Calculated properties

Ti₅TaRu₆ in Cmmm, biaxially strained by -2% in the (100) plane by DFT-r2SCAN => lattice parameter a 4.442 angstrom, length of lattice vector b 12.83 angstrom, cell length c 6.041 angstrom, mass density 9.906 g/cm³, nearest-neighbor distance averaged over all atoms 2.607 angstrom, smallest first-neighbour distance of ruthenium 2.601 angstrom
PbTi₂SnO₆ in Amm2, uniaxial strain ∥ [100]: -1% by DFT-HSE06 => lattice parameter a 3.760 angstrom, length of lattice vector b 7.594 angstrom, cell length c 9.523 angstrom, mass density 6.321 g/cm³, nearest-neighbor distance averaged over all atoms 1.956 angstrom, smallest first-neighbour distance of lead 2.539 angstrom
Ta₅Nb in P3̄m1 by DFT-r2SCAN => lattice parameter a 4.683 angstrom, cell length c 5.714 angstrom, mass density 15.26 g/cm³, nearest-neighbor distance averaged over all atoms 2.847 angstrom, smallest first-neighbour distance of niobium 2.857 angstrom, largest Nb–ligand distance in the first coordination shell 2.857 angstrom
C12H4F4Cl2O2 in P-1, at 1 GPa by r2SCAN+D3(BJ) => lattice parameter a 5.482 angstrom, length of lattice vector b 5.479 angstrom, cell length c 9.376 angstrom, mass density 1.972 g/cm³, nearest-neighbor distance averaged over all atoms 1.267 angstrom, smallest first-neighbour distance of carbon 1.081 angstrom
Cd3Zn5Se4Te4 in R3m by DFT-r2SCAN => lattice parameter a 4.275 angstrom, cell length c 84.69 angstrom, mass density 5.539 g/cm³, nearest-neighbor distance averaged over all atoms 2.575 angstrom, smallest first-neighbour distance of tellurium 2.627 angstrom, largest Te–ligand distance in the first coordination shell 2.821 angstrom
Ag₆AsPS₆ in R3, under 0.5 GPa pressure by DFT-r2SCAN => lattice parameter a 10.58 angstrom, cell length c 9.133 angstrom, mass density 5.319 g/cm³, nearest-neighbor distance averaged over all atoms 2.306 angstrom, smallest first-neighbour distance of arsenic 2.281 angstrom, largest As–ligand distance in the first coordination shell 2.281 angstrom
B₂S₂O₉ in C2, biaxially strained by +1% in the (001) plane by HSE06+D3 => lattice parameter a 7.848 angstrom, length of lattice vector b 4.232 angstrom, cell length c 8.608 angstrom, mass density 2.676 g/cm³, nearest-neighbor distance averaged over all atoms 1.436 angstrom, smallest first-neighbour distance of oxygen 1.375 angstrom; vs experiment: B2S2O9 (C2): a = 7.76, b = 4.166, c = 8.613 Å (quoted from Logemann and Wickleder, on the paper's own axes)
HfVPt₂Se₈ in P2/m, spin-paired calculation by r2SCAN+D3(BJ) => lattice parameter a 6.196 angstrom, length of lattice vector b 3.657 angstrom, cell length c 11.80 angstrom, mass density 7.774 g/cm³, nearest-neighbor distance averaged over all atoms 2.525 angstrom
Nb₃B₂ in P4/mbm, uniaxial strain ∥ [110]: +3% by DFT-r2SCAN => lattice parameter a 6.276 angstrom, cell length c 3.273 angstrom, mass density 7.744 g/cm³, nearest-neighbor distance averaged over all atoms 2.240 angstrom, smallest first-neighbour distance of niobium 2.447 angstrom, largest Nb–ligand distance in the first coordination shell 2.859 angstrom; vs experiment: unstrained Nb3B2 (U3Si2 type, P4/mbm): a = 6.185, c = 3.281 Å; unstrained Nb3B2 (tetragonal, P4/mbm): density 7.95 g/cm³ (theoretical density)
Kr in P63/mmc, +2% uniaxial strain along [1-100] by HSE06+D3 => lattice parameter a 4.346 angstrom, cell length c 6.978 angstrom, mass density 2.471 g/cm³, nearest-neighbor distance averaged over all atoms 4.261 angstrom, smallest first-neighbour distance of krypton 4.261 angstrom, largest Kr–ligand distance in the first coordination shell 4.346 angstrom; vs experiment: Kr (P63/mmc): a = 4 Å (film, 26 K); unstrained Kr (solid, Fm-3m): density 2.801 g/cm³ (115.76 K, solid at melting point)
MnNi₅Al₄ in P4/mmm by DFT-PBEsol => lattice parameter a 2.857 angstrom, cell length c 14.39 angstrom, mass density 6.451 g/cm³, nearest-neighbor distance averaged over all atoms 2.476 angstrom
Cu₃AlS₄ in I4̄2m by DFT-r2SCAN => lattice parameter a 5.204 angstrom, cell length c 10.56 angstrom, mass density 4.017 g/cm³, nearest-neighbor distance averaged over all atoms 2.263 angstrom
VFe4AlSi2 in R3m, -2.4% uniaxial strain along [0001] by DFT-r2SCAN => lattice parameter a 3.949 angstrom, cell length c 37.65 angstrom, mass density 7.005 g/cm³, nearest-neighbor distance averaged over all atoms 2.317 angstrom, smallest first-neighbour distance of iron 2.268 angstrom, largest Fe–ligand distance in the first coordination shell 2.820 angstrom
μ-Nb₇Co₆ by DFT-r2SCAN => lattice parameter a 4.953 angstrom, cell length c 25.84 angstrom, mass density 9.110 g/cm³, nearest-neighbor distance averaged over all atoms 2.529 angstrom, smallest first-neighbour distance of niobium 2.501 angstrom, largest Nb–ligand distance in the first coordination shell 3.146 angstrom
PtTiNb₂S₈ in P3m1 by r2SCAN+D3(BJ) => lattice parameter a 3.424 angstrom, cell length c 22.75 angstrom, mass density 4.928 g/cm³, nearest-neighbor distance averaged over all atoms 2.437 angstrom, smallest first-neighbour distance of sulfur 2.363 angstrom, largest S–ligand distance in the first coordination shell 2.483 angstrom
IrPd₂Ge₄ in P1̄, uniaxial strain ∥ [001]: +1% by DFT-r2SCAN => lattice parameter a 3.270 angstrom, length of lattice vector b 6.414 angstrom, cell length c 6.387 angstrom, mass density 9.870 g/cm³, nearest-neighbor distance averaged over all atoms 2.511 angstrom, smallest first-neighbour distance of germanium 2.495 angstrom